crystal & space group & system & method & theoretical band gap [eV] & experimental value \\
\hline
Ca$_3$MoN$_4$ & Pmn2$_1$, orthorhombic & - & DD-r²SCANH with spin-orbit coupling & 4.34 & - \\
Ba3MoN4 & Pbca & - & DFT-HSE06 & 2.81 & - \\
HfS$_3$ & P2$_1$/m, monoclinic & start: r²SCAN & GW (G0W0 from r²SCAN) & 2.33 & band gap = 1.95 eV \\
CaFe2O4-type BaGd$_2$O$_4$ & - & - & DFT-HSE06 & 4.68 & - \\
Ta2Ni3Ga & P63/mmc & - & DFT-r2SCAN & 0.00 & - \\
AgCl$_6$Cs$_2$Sc & Fm$\bar{3}$m, cubic & - & DFT-r2SCAN & 3.66 & - \\
CaLaMgTaO6 & Pc & - & DFT-HSE06 & 5.89 & - \\
Si2ON2 & Cmc21 & - & r²SCAN+rVV10 & 5.61 & - \\
AlAsSZn & R3m, rhombohedral & - & DD-r²SCANH with spin-orbit coupling & 2.54 & - \\
CHf$_2$In MAX phase & P6$_3$/mmc, hexagonal & - & DFT-r2SCAN & 0.00 & band gap = 0 eV (211 MAX phase, a metal, no gap) \\
AgBO$_4$Zn$_2$ & Pc, monoclinic & - & r²SCANh & 2.09 & - \\
O$_3$Rb$_2$Te & C2/m, monoclinic & - & DFT-HSE06 & 4.76 & - \\